First-principles data

formula, space group, case, method, remark, result, experimental value
Nb3Li2O3, Amm2, -, DFT-r2SCAN, -, energy of formation -1.92 eV/atom, -
Y3Cu5, Cmcm, -, DFT-r2SCAN, -, energy of formation -0.24 eV/atom, -
Fe2HfSi, Fm-3m, -, DFT-r2SCAN, -, density 10.55 g/cm³; energy above competing phases 181 meV/atom; cohesive energy 5.44 eV/atom, -
AlLaSr, Cmcm, -, DFT-r2SCAN, -, volume 38.9 Å³/atom, -
Cr7AlO12, R3, -, r²SCAN+U, -, net moment 0.15 μB/atom, -
Ni20Co3B6, Fm-3m, -, DFT-r2SCAN, -, volume 9.6 Å³/atom, -
La2Ca2O5, C2/m, -, DFT-r2SCAN, -, volume 16.1 Å³/atom, -
PtSb2S4, I4cm, -, r²SCAN+rVV10, -, density 5.50 g/cm³; energy above competing phases 94 meV/atom; cohesive energy 3.72 eV/atom; states at Fermi level 0.02 per eV per atom, -
Ti2HfO6, C2/m, -, DFT-r2SCAN, -, density 5.96 g/cm³; energy above competing phases 64 meV/atom; cohesive energy 7.07 eV/atom, -
Cu4SnTe4, C2/m, -, DFT-r2SCAN, -, energy of formation -0.12 eV/atom, -
GeSeS2, P-1, -, DFT-r2SCAN, -, volume 28.6 Å³/atom, -
CdSn2As2, Pc, -, r²SCAN+rVV10, -, volume 26.6 Å³/atom, -
MoAgRbS4, I-4, (130) surface, r²SCAN+rVV10, may be polar, surface energy 0.31 J/m2, -
CuNiP, P-62m, -, DFT-r2SCAN, -, centre of the filled Ni d states -2.73 eV, -
Ti2CrCoAs2, P21/m, "double counting: fixed, bands: pbesol, kelvin: 600", PBEsol+DMFT at 600 K with a fixed double counting, -, "magnetic ions' share of the states at the poorer edge of the gap by DMFT, taken as 0 if there is no gap or a wide band sets it 0.00 %", -
TaAg2SbO6, P2_1, -, r²SCAN+rVV10, -, calculated least direct gap 1.28 eV, -
LaPtSb, F-43m, type: ZrBeSi, derived from the RPA on a second structure type (on r²SCAN's orbitals), -, absolute RPA energy difference from the ZrBeSi-type form 34 meV per atom, -
RhGa3P2, I-4m2, -, r²SCAN+rVV10, -, volume 18.3 Å³/atom, -
FeN, P42/mnm, "double counting: fixed, bands: pbesol, kelvin: 600", PBEsol+DMFT at 600 K with a fixed double counting, -, "magnetic ions' share of the states at the poorer edge of the gap by DMFT, taken as 0 if there is no gap or a wide band sets it 0.00 %", -
Be10Si3O16, Pmn21, temperature: 300, "Boltzmann equation in PET-MAD, on a structure that the potential relaxed and DFT didn't", -, share of the lattice thermal conductivity that is tunnelling between modes at 300 K by the Boltzmann equation in a learned potential 1.19 %; share of the heat-carrying phonons' scattering that is by four-phonon collisions at 300 K by the Boltzmann equation in a learned potential 1.6 %; free path beyond which half of the heat is carried at 300 K by the Boltzmann equation in a learned potential 164.1 nm; lattice thermal conductivity along a at 300 K by the Boltzmann equation in a learned potential 61.11 W/(m K); lattice thermal conductivity along b at 300 K by the Boltzmann equation in a learned potential 60.44 W/(m K); lattice thermal conductivity along c at 300 K by the Boltzmann equation in a learned potential 96.08 W/(m K), -
Zr3ScN5, P2_1/m, -, DFT-r2SCAN, -, energy of formation -1.84 eV/atom, -
Mg4La3Sb5O21, P1, (1-10) surface, DFT-r2SCAN, may be polar, surface energy 1.29 J/m2, -
RuSbTe4, P2_1/m, -, r²SCAN+rVV10, -, volume 28.2 Å³/atom, -
FeSmO3, R3c, -, DFT-r2SCAN, -, shear modulus 73 GPa; Young's modulus 188 GPa, -
Ba2C2O6, C2/m, -, DD-r²SCANH with spin-orbit coupling, -, excess of the least direct gap over the band gap by DD-r2SCANH 0.31 eV, -
Co4CrTi3GeSi3, Pm, "double counting: fixed, bands: pbesol, kelvin: 600", "PBEsol+DMFT at 600 K with a fixed double counting, paramagnetic", -, paramagnet's gap by DMFT 0.0 eV; lasting local moment by DMFT 1.90 μB; instantaneous local moment by DMFT 2.71 μB, -
MoIn2O5, P2_1/c, -, r²SCAN+U, -, net moment 0.00 μB/atom, -
SnAl2As2, P3, -, r²SCAN+rVV10, -, volume 25.5 Å³/atom, -
Sr2AlGeRu2O10, P2/c, element: Ru, PBEsol+U+V, -, mean U by linear response 5.59 eV; mean V to the ligands by linear response 1.36 eV; d share of the valence-band top by PBEsol+U+V 32 %, -
SnSrCs2I6, P2_1/c, -, DFT-r2SCAN, -, density 4.34 g/cm³; energy above competing phases 9 meV/atom; cohesive energy 2.88 eV/atom, -
Ni2VTe2, P4mm, -, DFT-r2SCAN, -, largest atomic moment 2.22 μB; magnetisation 0.17 T; size of the spin polarisation at Fermi level 34 %; lead of parallel spins over the best other order 44 meV per magnetic atom, -
Al2Se3, Cc, -, DFT-HSE06, -, calculated least direct gap 2.92 eV, band gap = 3.1 eV